First-principles data

Calculations on a sheet of CrPSe4 (in-plane ε_xx = ε_yy = +3%) with hybrid DFT (HSE06) yield a largest on-site spin moment of 3.161 μB.

In the lab, Cr2O3 (R-3c) shows an ordered moment of 2.8 μB (for Cr, 4.2 K). Calculations on alpha-chromium sesquioxide with DFT (LDA) yield a largest on-site spin moment of 2.689 μB.

Calculations on FeYF6 (space group P42/m) with DFT (r2SCAN) yield a largest on-site spin moment of 4.320 μB.

Calculations on VSrCsO4 (space group P212121) with PBE+U yield a largest on-site spin moment of 0.000 μB.

With DFT-PBE, we obtain for GdLaPd4 (space group F-43m) a largest on-site spin moment of 6.904 μB.

Calculations on Mn2SrBaO6 (space group Fm-3m) with DFT (r2SCAN) (remark: not the ground state) yield a largest on-site spin moment of 2.850 μB.

With DFT-PBE, we obtain for Mo2Cr21B6 (space group Fm-3m) a largest on-site spin moment of 0.800 μB.

Calculations on Cr2NaO4 (space group I41/amd) (constrained to the NaMo2O4 lattice) with DFT-PBE yield a largest on-site spin moment of 2.583 μB.

With mBJ, we obtain for nickel(II) stannate (NiSnO3) (space group R3c) a largest on-site spin moment of 1.775 μB.

Experimentally, NiCl2 (R-3m) has an ordered moment of 2.11 μB (for Ni). Calculations on CdCl2-type nickelous chloride (space group R-3m) with LDA+U yield a largest on-site spin moment of 1.555 μB.

Calculations on FeCoKF6 (space group P321) with PBE+U yield a largest on-site spin moment of 4.410 μB.

Calculations on FeV2Cu3O6 (space group C2/m) with PBE+U yield a largest on-site spin moment of 4.260 μB.

Experiment gives MnBaSb2 (I4/mmm) an ordered moment of 3.95 μB (for Mn, at 4 K, by neutron diffraction, on a single crystal). Calculations on MnBaSb2 (space group I4/mmm) with WC yield a largest on-site spin moment of 3.884 μB.

Measurements on unstrained Nd2O3 (trigonal A-type, P-3m1) find an ordered moment of 1.87 μB (ceramic, for Nd, 0.28 K, neutron powder diffraction). Calculations on hexagonal neodymium sesquioxide ((0001) plane strained biaxially by +1.5%) with DFT-PBE yield a largest on-site spin moment of 2.983 μB.

With DFT (LDA), we obtain for Na3FeO4 (space group Pmn21) a largest on-site spin moment of 1.920 μB.

Calculations on ZnFeNiO4 (space group Imma) with HSEsol yield a largest on-site spin moment of 1.851 μB.